Computed values

1. CuTaN₂ (copper tantalum nitride) (space group #141): TM mean atomic volume 11.0 Å³/atom [observed: CuTaN2 (R-3m): volume 12.38 Å³/atom (293 K, diffraction)]
2. scheelite-type SrMoO4 (space group I41/a): PET-MAD-S 1.6 (machine-learned potential) mean atomic volume 14.6 Å³/atom [observed: volume 14.55 Å³/atom (diffraction)]
3. Y₂CoPtB (space group #123), under biaxial strain of -1.5% in the (110) plane: r2SCAN mean atomic volume 18.1 Å³/atom
4. rhombohedral Bi (space group R-3m): HSE12 mean atomic volume 36.0 Å³/atom [observed: volume 35.38 Å³/atom (diffraction)]
5. GaAl₂BP₄ (space group #160), under biaxial strain of +1.2% in the (0001) plane: PBEsol mean atomic volume 18.5 Å³/atom
6. fluorite-type PtSn₂: OFR2 mean atomic volume 22.4 Å³/atom [observed: volume 22.25 Å³/atom (diffraction)]
7. NaZnSb (sodium zinc antimonide) (space group #194): PBEsol mean atomic volume 25.5 Å³/atom [observed: NaZnSb (P4/nmm): volume 24.61 Å³/atom (diffraction)]
8. VMo₂ (space group #12): r2SCAN+rVV10 mean atomic volume 14.7 Å³/atom
9. Au₁₀ZnAg (space group #12): PBEsol mean atomic volume 16.7 Å³/atom
10. ZrWS₂Te₂ (space group #156): rev-vdW-DF2 mean atomic volume 23.9 Å³/atom
11. Sr₂Ga₃Ge (space group #25): HSE06 mean atomic volume 25.5 Å³/atom
12. Cu3Au-type MnNi₃, -1% uniaxial deformation along [110]: r2SCAN mean atomic volume 11.1 Å³/atom [observed: unstrained MnNi3 (Pm-3m): volume 11.60 Å³/atom (diffraction)]
13. B₃N₂P (space group #119), +3% uniaxial deformation along [100]: AM05 mean atomic volume 7.7 Å³/atom
14. Ag₂CuSbTe₄ (space group #121), -1% uniaxial deformation along [100]: r2SCAN mean atomic volume 31.3 Å³/atom
15. SnSi₄Ge₂C (space group #6), under biaxial strain of -1% in the (001) plane: PBEsol mean atomic volume 19.1 Å³/atom
16. ordered GeS₀.₈Se₀.₂ (space group #166): HISS+SOC mean atomic volume 20.2 Å³/atom
17. RbSnTe2F (space group P21/m): r2SCAN mean atomic volume 31.0 Å³/atom
18. Mg₃Zn₄O₇ (space group #160): r2SCAN mean atomic volume 11.8 Å³/atom
19. Ir₂Ru (space group #71): r2SCAN+SOC mean atomic volume 14.0 Å³/atom
20. CuAu-I ordered InGaAs2 (space group P-4m2): PBEsol mean atomic volume 25.4 Å³/atom
21. wurtzite zinc monoselenide, under biaxial strain of +1% in the (112̄0) plane: r2SCAN mean atomic volume 23.0 Å³/atom [observed: unstrained ZnSe (P63mc): volume 22.39 Å³/atom (diffraction)]
22. B₂Ga₂Al₃Sb₇ (space group #160): PBEsol mean atomic volume 25.7 Å³/atom
23. scheelite-type barium molybdate(VI) (space group #88), under biaxial strain of +1.5% in the (001) plane: r2SCAN mean atomic volume 17.0 Å³/atom [observed: unstrained BaMoO4 (I41/a): volume 16.67 Å³/atom (298 K, diffraction)]
24. Hf2TaWSi2 (space group P-4m2): HSE06 mean atomic volume 17.2 Å³/atom
25. MgZnGeO₄ (space group #74): MN15 mean atomic volume 10.2 Å³/atom
26. In₂Ga₃NAs₄ (space group #160): SG4 mean atomic volume 22.1 Å³/atom
27. Ge3Si4C7 (space group R3m): MACE-MPA-0 (machine-learned potential) mean atomic volume 11.3 Å³/atom
28. CaFeOS (space group #36): r2SCAN0 mean atomic volume 17.4 Å³/atom [observed: CaFeOS (P63mc): volume 17.29 Å³/atom (293 K, diffraction)]
29. CuPt-ordered In₀.₅Al₀.₅P (space group #160), at 6 GPa: PBEsol mean atomic volume 21.3 Å³/atom
30. Ti4C2PS (space group P-6m2): SevenNet-l3i5 (machine-learned potential) mean atomic volume 12.5 Å³/atom
31. TiNi2Si (space group P63/mmc): r2SCAN mean atomic volume 12.3 Å³/atom
32. tetragonal barium lead oxide (space group #140), under biaxial strain of -2% in the (100) plane: optPBE-vdW mean atomic volume 16.1 Å³/atom [observed: unstrained BaPbO3 (C2/m): volume 15.47 Å³/atom (diffraction)]